## monoclinic Zr6CN5 (C2/m)
SevenNet-l3i5 (machine-learned potential) results
formation energy: -1.61 eV/atom

## Ba3CdF8 (Pm-3m)
PBE+D3(BJ) results
electron effective mass: 0.57 m₀

## trigonal Hg2ZnCd3SSe5 (P3m1)
PET-OMAD-S (machine-learned potential) results
compression modulus: 53 GPa

## triclinic Na4TeO5 (P-1), at 8 GPa
DFT (PBE) results
cell volume per atom: 11.5 Å3/atom
measured: Na4TeO5 (P-1) at ambient pressure: volume = 11.88 Å³/atom (diffraction)

## SnGeSi10 (Cm), -3.6% biaxial strain in the (010) plane
DFT (PBE) results
longest Sn–X distance (X = first-shell neighbor): 2.521 Å
out-of-plane strain normal to (010): 2.217 %

## HfO2 (Pca21), -1% uniaxial strain along [100]
HSE06@PBE results
computed bandgap energy: 6.21 eV
measured: unstrained HfO2 (phase not stated): band gap = 5.65 eV (indirect)

## tetragonal ordered Hf0.75Zr0.25O2 (I-42m), -1.2% biaxial strain in the (100) plane
DFT (PBE) results
cell volume per atom: 11.1 Å3/atom

## GeBi2Te4, 2D form, +3% biaxial strain in its plane
hybrid DFT (HSE06) results
remark: doubtful: the step to a band edge, which was taken from another method's bands, may not hold here
computed bandgap energy: 0.34 eV

## monoclinic TiWO4 (Pc)
DFT (PBE) results
formation energy: -2.33 eV/atom

## cubic LiIrAl2 (Fm-3m)
rSCAN results
formation energy: -0.81 eV/atom

## rhombohedral BiSbS3 (R3m)
DFT (PBEsol) results
remark: doubtful: the gap is so narrow that the bands may be crossed or inverted
computed bandgap energy: 0.07 eV

## trigonal GeBi2Sb2S7 (P3m1)
rVV10 results
cell volume per atom: 25.1 Å3/atom

## thiospinel CuTi2S4 (Fd-3m), +2% biaxial strain in the (001) plane
DFT (r2SCAN) results
remark: doubtful
DOS near E_F (about ±0.4 eV): 0.465 states/eV per atom

## rhombohedral KBe2BO3F2 (R-3c), +2.4% uniaxial strain along [0001], other dimensions held
PET-OMat-S (machine-learned potential) results
elastic strain energy: 0.661 meV per atom
axial stress under uniaxial loading (tensile positive): 0.722 GPa

## CdZnSe2 (P-4m2), +1% biaxial strain in the (001) plane
HSE06@PBE results
computed smallest valence-to-conduction band gap at the same k-point: 1.652 eV
measured: unstrained CdZnSe2 (alloy, F-43m): band gap = 2.1 eV (experimental value quoted from Adachi's 2009 compilation)

## rhombohedral ordered Sn0.1Si0.4Ge0.5 (R3m), -2% biaxial strain in the (11-20) plane
DFT (PBE) results
cell volume per atom: 22.8 Å3/atom

## tetragonal Ni2InBi (P4mm), at 12 GPa
DFT (PBEsol) results
cell volume per atom: 15.8 Å3/atom

## tetragonal ZrTaCN (P4/mmm)
DFT (PBEsol) results
lowest Γ-point phonon frequency excluding acoustic modes (imaginary reported as negative): 178.8 1/cm

## LiPdAl2 (Fm-3m)
WC results
cell volume per atom: 14.1 Å3/atom
measured: volume = 13.81 Å³/atom (diffraction)

## monoclinic YSc2N3 (C2/m)
MACE-MPA-0+D3(BJ) (machine-learned potential) results
remark: without LO-TO splitting
highest optical phonon frequency at Γ: 631 1/cm

## hexagonal gallium(III) phosphide
HSE06@PBE results
computed bandgap energy: 2.16 eV
measured: GaP (P63mc): band gap = 2.19 eV (nanostructure, film, 10 K, photoluminescence excitation)

## tetragonal lanthanum vanadate (I41/amd), +3% biaxial strain in the (100) plane
PET-OMat-S (machine-learned potential) results
cell volume per atom: 16.3 Å3/atom
measured: unstrained LaVO4 (P21/c): volume = 13.91 Å³/atom (diffraction)

## ordered MoS0.5Se1.5, 2D form, +0.75% biaxial strain in its plane
DFT (r2SCAN) results
computed smallest valence-to-conduction band gap at the same k-point: 1.504 eV

## orthorhombic In3PAsSb (Imm2)
r2SCAN+D3(BJ) results
remark: without LO-TO splitting
highest optical phonon frequency at Γ: 294 1/cm

## trigonal Ca2NH (calcium nitride hydride) (P-3m1), on the lattice of Ca2NF
GW (G₀W₀@PBE) results
computed smallest valence-to-conduction band gap at the same k-point: 2.634 eV

## tetragonal BaPbNb2O6 (P4/mmm)
WC results
computed bandgap energy: 0.00 eV

## orthorhombic NbWSi4 (Amm2), +2.4% biaxial strain in the (010) plane, other dimensions held
DFT (r2SCAN) results
computed bandgap energy: 0.00 eV

## orthorhombic ordered PbS0.125Se0.875 (Amm2), +1% uniaxial strain along [100]
GFN1-xTB (tight binding) results
elastic strain energy: 2.218 meV per atom
axial stress under uniaxial loading (tensile positive): 2.689 GPa

## monoclinic MgZn2O3 (Cm), +0.75% biaxial strain in the (001) plane
DFT-LDA results
a-axis lattice constant: 11.71 Å
unit-cell parameter b: 3.242 Å
c lattice constant: 7.494 Å
D_calc: 4.899 g/cc
mean nearest-neighbour distance: 1.948 Å
shortest bond length from Mg to its first coordination sphere: 1.945 Å

## monoclinic ordered Mg0.25Hg0.75Se (Pm), on the lattice of MgHg3S4
r2SCANh results
computed bandgap energy: 1.03 eV

## tetragonal Ba2ScMn3O8 (P4/mmm)
PBE+U results
magnetic moment: 0.86 μB/atom

## orthorhombic YSc2In2N5 (Imm2), +0.8% biaxial strain in the (001) plane
DFT (PBEsol) results
elastic strain energy: 1.931 meV per atom
mean in-plane stress (negative in compression): 3.092 GPa